GdInS2 in R-3m by PBEsol+SOC → highest spin magnetic moment among all atomic sites 6.729 Bohr magnetons, largest single-atom μ_orb (magnitude) 0.039 Bohr magnetons
RbLaO2 in R-3m by DFT-PBEsol → frequency of the lowest Γ-point optical mode (negative values denote imaginary frequencies) 62.13 cm^-1, average high-frequency dielectric constant 3.839, directionally averaged long-wavelength refractive index 1.959, refractive index difference ne − no -0.164
Y4SnSbS2 in P2/m, -1.6% biaxial strain in the (010) plane by DFT (r2SCAN) → volume 25.1 A^3/atom
CoPt2 in I4/mmm, -1% biaxial strain in the (001) plane by DFT-PBEsol → density of states N(E) averaged over approximately EF ± 0.2 eV 0.891 states/eV per atom, avg. Fermi velocity vF 4.570 10⁵ m/s, spin polarization around the Fermi energy -43.53 %, highest spin magnetic moment among all atomic sites 1.924 Bohr magnetons, average in-plane stress (tensile positive) -4.427 GPa
In2AlSbAs2 in Imm2 by hybrid DFT (HSE06) → theoretical band-gap energy 0.60 eV
CsMnBr3 in P63/mmc by BEEF-vdW (remark: not the ground state) → highest spin magnetic moment among all atomic sites 4.459 Bohr magnetons [measured: ordered moment = 3.5 μB (CsNiCl3 type, for Mn, 4.5 K)]
KNbSe2 in P6_3/mmc by SG4 → second-order elastic constant C33 132.2 GPa, second-order elastic constant C44 39.21 GPa, Poisson's ratio (Voigt–Reuss–Hill average) 0.235, longitudinal wave velocity of the polycrystalline aggregate 4.677 km/s, isotropic aggregate VS 2.753 km/s, elastic Debye temperature θD 323.6 K
Sr3Li2Zn2As4 in P-3m1 by hybrid DFT (HSE06) → theoretical lowest direct band-gap energy E_dir 0.837 eV
In2Sn7 in P-31m by rSCAN → theoretical band-gap energy 0.00 eV
Cu2ZnSnSSe3 in P1 by DFT-PBEsol → volume 21.9 A^3/atom
C18H4F4N4Se4 in P-1 by HSE06+D3 → crystal density 2.464 g/cm^3, average distance from each atom to its closest neighbor 1.335 Å, unit-cell edge length a 4.177 Å, b 6.726 Å, cell parameter along the c axis 16.37 Å, Se-site bond length averaged over the 2 nearest neighbours 1.888 Å
Pd6SbTe2 in I4mm, +1% biaxial strain in the (001) plane by DFT (r2SCAN) → strain along the (001) plane normal -1.231 %
C14H8S2 in P2_1/c, at 2 GPa by HSE06+D3 → theoretical band-gap energy 3.18 eV
Cs4RbCuSb2 in R-3m, +2% uniaxial strain along [1-100] by hybrid DFT (HSE06) → volume 45.1 A^3/atom
FePd8Cu2 in C2/m by DFT-PBEsol → volume 13.8 A^3/atom
CaCo2Ga2 in I4/mmm by hybrid DFT (HSE06) (remark: without LO-TO splitting) → highest Γ-point phonon frequency 307 cm^-1
monoclinic benzene (C6H6) in P2_1/c, at 2 GPa by non-SCC DFTB+LJ (tight binding) (remark: doubtful) → direction-averaged hole mass mh (harmonic mean) 8.510 m0
C6H10N22O4 in P-1 by PET-OMAD-S+D3(BJ) (machine-learned potential) (remark: without LO-TO splitting) → highest Γ-point phonon frequency 3431 cm^-1 [measured: highest zone-centre phonon = 3417 cm⁻¹ (infrared)]
Ta2WMo6 in C2/m, -2% uniaxial strain along [001] by hybrid DFT (HSE06) → volume 15.8 A^3/atom
SiGeO4 in P-3m1 by hybrid DFT (HSE06) → theoretical band-gap energy 5.26 eV
C12H16NiO2S8 in P-1, at 4 GPa by r2SCAN+D3(BJ) → longest C–neighbour distance in the first coordination sphere 1.387 Å, relative volume change -16.41 %
GeBi6Te10 in R-3m, -2.4% biaxial strain in the (0001) plane by r2SCAN+D3(BJ) → strain energy 9.103 meV atom⁻¹, average in-plane stress (tensile positive) -1.821 GPa
Fe2Ga2O5 in P-3m1 by hybrid DFT (HSE06) → theoretical band-gap energy 0.00 eV
BaCuBiS3 in P2_1/m by DFT-PBEsol → volume 24.4 A^3/atom
B7N3P3As in Imm2 by DFT-PBEsol → volume 9.2 A^3/atom
Sr6AsP2At3 in C2/m by DFT (r2SCAN) → theoretical lowest direct band-gap energy E_dir 2.038 eV
Re3Ru in Imm2, -2.4% uniaxial strain along [001] by DFT (r2SCAN) → volume 14.2 A^3/atom
C34H44 in P-1, at 1.5 GPa by DFT (LDA) → theoretical lowest direct band-gap energy E_dir 1.431 eV
Ir7Fe2 in P-31m by hybrid DFT (HSE06) (remark: not the ground state) → theoretical band-gap energy 0.00 eV
TiGeO4 in I-4m2 by SevenNet-l3i5+D3(BJ) (machine-learned potential) → volume 11.2 A^3/atom
Ru3Ir2PdNi6 in Pmm2 by DFT-PBEsol → theoretical band-gap energy 0.00 eV
Mn2Al3Ga3 in C222, -1.2% biaxial strain in the (001) plane by hybrid DFT (HSE06) → theoretical band-gap energy 0.00 eV